First-principles data

otherwise H-saturated Si(001)(2×1), reaction SiHCl3(g) → SiHCl2* + Cl* (dissociative adsorption) at neighbouring atoms of two dimers in one row (bare Si and bare Si), slab model with a 2.36 nm² lateral cell; r2SCAN+rVV10 (remark: this method missed its lab check on barriers); activation barrier relative to the adsorbed state: 0.38 eV; energy of the transition state above the separated reactants: -0.01 eV; reverse barrier height E_b,rev: 2.54 eV; energetic span of the reaction path (largest rise from any state to a later one): 0.38 eV
the gas-phase reaction Rh(EtCp)(CO)2 + NH3 → Rh(NH2)(CO)2 + EtCpH; ωB97M-V//PBE0-D3(BJ) (remark: not checked against measurements; the saddle lies below the separated products; the barrier from the reactants' complex may be much higher); H_TS − ΣH(separated reactants) at 298 K, one step: 129.1 kJ/mol; ΔG‡ (298 K, 1 bar), one step, relative to separated reactants: 175 kJ/mol; ΔG‡ (500 K, 1 bar), one step, relative to separated reactants: 207 kJ/mol; ΔG‡ (700 K, 1 bar), one step, relative to separated reactants: 239 kJ/mol
tetragonal polymorph of HfO2 (P42/nmc) with 6.25% of its cation sites taken by La and 6.25% by Nb, epitaxially strained to the (001) plane of the polar phase at 0% biaxial strain, in its own lowest-energy orientation, single Hf28La2Nb2O64 SQS; LDA (remark: not checked against measurements); shortest pseudocubic lattice parameter: 5.017 angstrom; intermediate pseudocubic lattice parameter: 5.046 angstrom; max(a_pc, b_pc, c_pc): 5.203 angstrom
Li2PdAl (space group F-43m); PBEsol; unit-cell parameter a: 6.035 angstrom; vs expt.: a = 6.033 Å (diffraction)
gas-phase ion-pair formation e⁻ + MeCHO → CH3CO⁺ + H⁻ + e⁻, parent molecule: acetaldehyde; r2SCAN-D4//ωB97X-D3(BJ) (remark: not checked against measurements); E_th (thermochemical, 0 K): 9.99 eV
vacant O site in amorphous In–Ga–Zn oxide (In:Ga:Zn = 5:1:3), sample mean, E_F at the conduction-band edge, referenced to ½O2; DD-PBE0 (remark: a learned potential made the glass; not checked against measurements); defect formation energy at the lowest-energy site, q = +2: 2.08 eV; defect formation energy at the lowest-energy site, q = 0: 2.43 eV
clean (100) surface of TiN, reaction [C4H12NSi]* + Hf(NMe2)4 → NMe2* + [C4H12NSi]Hf(NMe2)3* (Hf(NMe2)4 = tetrakis(dimethylamido)hafnium) at a full inhibitor layer of bis(dimethylamino)dimethylsilane (bound by SiMe2(NMe2)2 → SiC4H12N* + C2H6N*; 1.1 per nm²), 1.78 nm² of surface per supercell; optB88-vdW//r2SCAN+rVV10 (remark: not checked against measurements; other bonds change too); ΔE_rxn (separated reactants → adsorbed products): 0.77 eV
bare CoO(100), reaction Co(HCOO)* + HCOOH(g) → Co(HCOO)2* + H* (on O) at a top Co atom (originally bonded to 5 O), 1.42 nm² cell; rev-vdW-DF2//r2SCAN+rVV10 (remark: not checked against measurements; a structure isn't fully relaxed; its electronic state is in doubt); reaction energy of the ligand's uptake: -1.73 eV